tetragonal barium triselenide [P4/mbm]
functional: HSE
calculated electronic band gap: 1.64 eV
measured: BaSe3 (P-421m): band gap = 1.6 eV (powder, optical absorption edge)

trigonal BiTa2Li3O9 [P-3m1]
functional: GGA-PBEsol
calculated electronic band gap: 1.78 eV

Li4ZrS4 [I-42m]
functional: HSE12s
calculated electronic band gap: 3.94 eV

rhombohedral ordered Mg0.25Cd0.75Se [R3m]
functional: DD-RSH-CAM
calculated electronic band gap: 2.45 eV

lithium niobite (LiNbO2)
functional: evGW@r2SCAN
calculated electronic band gap: 2.72 eV

V3Mo3Sb2 [R32]
functional: rVV10
calculated electronic band gap: 0.00 eV

Na3CuCl4 [I-42m]
functional: SOGGA11-X
calculated electronic band gap: 5.47 eV

BaTe3 [C2/m]
functional: HSE
calculated electronic band gap: 0.00 eV

rhombohedral Zn5Cd2Se7 [R3m], keeping the Cd2Zn5S7 lattice
functional: HSE12s
calculated electronic band gap: 2.34 eV

orthorhombic CuBiO4 [Cmmm], under biaxial strain of +0.5% in the (001) plane
functional: HSE
calculated electronic band gap: 0.00 eV

rhombohedral ordered Mg0.5Zn0.5O [R3m], +2% biaxial strain in (0001), no Poisson relaxation
functional: HSE06@PBE
calculated electronic band gap: 3.33 eV
measured: Mg0.5Zn0.5O (alloy, P63mc): band gap = 4.5 eV (film)

monoclinic H2CdO2
functional: GGA-PBEsol
calculated electronic band gap: 1.60 eV
measured: H2CdO2 (P-3m1): band gap = 4.45 eV (nanostructure, 40 nm, optical absorption)

monoclinic NiVSi [C2/m], keeping the TaNiSi lattice
functional: HSE03
calculated electronic band gap: 0.00 eV

cubic InNi4Ge3 [Im-3m]
functional: mBEEF
calculated electronic band gap: 0.00 eV

hexagonal Al2AgTi [P-6m2]
functional: BEEF-vdW
calculated electronic band gap: 0.00 eV

hexagonal K3Bi [P63/mmc]
functional: HSE06@PBE
calculated electronic band gap: 0.59 eV